DFT results

* CsCl-type YZn: DFT (PBEsol) isotropic aggregate V_P 4.396 km/s, shear sound speed (polycrystalline) 2.445 km/s, θ_D from elastic constants 290.1 K; vs experimental value: Debye temperature = 306.8 K (single crystal, from elastic constants, single-crystal elastic constants)